Calculated properties

Calculations on Ag2MgGeSe4(110) (space group I-4) with DFT (r2SCAN) yield a γ_surf of 0.50 J/m².

With r2SCAN+rVV10, we obtain for Eu4Sb2O(001) (space group I4/mmm) a VBM depth below vacuum of 2.65 eV.

With G0W0 from r2SCAN, with the vacuum from r2SCAN, we obtain for InAlN2(100) (space group Pna2_1) a G0W0 ionization potential of 6.82 eV and a G0W0 electron affinity of 3.75 eV.

With r2SCAN+U, we obtain for CaFeAsO5 (space group P-1) a volume of 11.4 Å³/atom.

With DFT (r2SCAN), we obtain for the (102) surface of GeSCl2 (space group Pnna) a γ_surf of 0.02 J/m².

With r2SCAN+rVV10, we obtain for SrCaSn (space group Pnma) a D_calc of 3.95 g cm⁻³, an energy relative to competing phases of -36 meV/atom and an energy of cohesion of 3.35 eV/atom.

With r2SCAN+rVV10, we obtain for MnTa2Te6 (space group C2/m) a calculated VBM–CBM gap of 0.00 eV.

Calculations on Cs2MgF4 (space group I4/mmm) with hybrid DFT (HSE06) yield a calculated VBM–CBM gap of 8.45 eV.

With hybrid DFT (HSE06), we obtain for K3TeCl (space group P21/m) a calculated VBM–CBM gap of 2.31 eV.

With hybrid DFT (HSE06), we obtain for alpha-ZnP2 (space group P43212) a calculated VBM–CBM gap of 2.15 eV. Experiment gives ZnP2 (P43212) a band gap of 2.14 eV (300 K, indirect absorption edge).

With r2SCAN+rVV10, we obtain for Al4GeTe4 (space group I-4) an elastic shear modulus of 25 GPa and a Young modulus of 63 GPa.

Calculations on Li2AgSn (space group F-43m) with DFT (r2SCAN) yield a bulk elastic modulus of 52 GPa.